Computed values

Q: What does DFT-PBE give for rhombohedral CsGa7 in No. 166?
A: The E_f is -0.12 eV/atom.

Task: estimate the r2SCAN+rVV10 result for monoclinic ThTe2I2 in No. 12.
Answer: atomic volume 40.1 A^3/atom
Experiment gives it a volume of 39.44 Å³/atom (diffraction).

Q: What does a test of r2SCAN's magnetic order (no splitting calculated) give for orthorhombic Pt2RhO6 in No. 58?
A: The mean AM spin splitting at the HSE06 level is 0.000 eV.

Task: estimate the r2SCAN+rVV10 result for triclinic CsTlSnSe3 in No. 2.
Answer: E_f -0.75 eV/atom